Simulation summary

Within r²SCAN, Ca2NiSi3 [P6/mmm] is found to have a volume of 19.7 Å³ per atom.
Within r2SCAN+U, SrLa2Co2O6 [C2/m] is found to have a volume of 13.9 Å³ per atom.
Within r²SCAN, Li5Mg2N3 [R3m] is found to have a volume of 10.6 Å³ per atom.
Within r²SCAN, GaRbS₅Zn₃ [C2/c] is found to have a volume of 22.4 Å³ per atom.
Within r²SCAN, Cu₅Sb₂ [Ibam] is found to have a volume of 15.2 Å³ per atom.
Within r2SCAN+rVV10, Sc₂Te₃ (scandium(III) telluride) [C2/m] (non-spin-polarized) is found to have a volume of 29.8 Å³ per atom. Experiment gives Sc2Te3 (Fddd) a volume of 29.41 Å³/atom (298 K, diffraction).
NO₂SmTi [Pmc2₁] was studied in r²SCAN, where its volume equals 11.8 Å³ per atom.
Within r²SCAN, MoN₄Ti₃ [Cmmm] is found to have a volume of 9.6 Å³ per atom.
Within r²SCAN, RhPt4 [I4/m] is found to have a volume of 15.1 Å³ per atom.
As₇Te₂Zn₁₂ [C2/m] was studied in r²SCAN, where its volume equals 21.9 Å³ per atom.
O₅Sc₂Zr [C2/c] was studied in r²SCAN, where its volume equals 12.4 Å³ per atom.
almandine (Al₂Fe₃O₁₂Si₃) was studied in r²SCAN, where its volume equals 9.5 Å³ per atom. When Al2Fe3O12Si3 (Ia-3d) is measured, the volume is 9.54 Å³/atom (100 K, diffraction).
Within HSEsol, Sr8CuIn14PSe16S16 [Pm] is found to have a volume of 26.5 Å³ per atom.
Within r²SCAN, KNi₄O₈ [R3̄m] is found to have a volume of 13.6 Å³ per atom.
Na2PdSe2 [Cmc21] was studied in r2SCAN+rVV10, where its volume equals 22.0 Å³ per atom.
half-Heusler CoHfSb [F4̄3m] was studied in r²SCAN, where its volume equals 18.3 Å³ per atom.